Calculations on Ge2SiC [Cm, No. 8] (uniaxial strain ∥ [001]: +1.5%) with GFN1-xTB (tight binding) yield a mean atomic volume of 17 A^3/atom. With GFN1-xTB (tight binding), we obtain for Ge3SiC2 [P3m1] (at 2 GPa) a mean atomic volume of 16 A^3/atom. Calculations on HgO [F-43m] with MACE-MPA-0 (machine-learned potential) yield a mean atomic volume of 19 A^3/atom. Experimentally, HgO (Imm2) has a volume of 16.13 Å³/atom (diffraction). Calculations on alpha-quartz germanium dioxide with PET-OMAD-S+D3(BJ) (machine-learned potential) yield a mean atomic volume of 13 A^3/atom. When GeO2 (P3221) is measured, the volume is 13.54 Å³/atom (298 K, diffraction).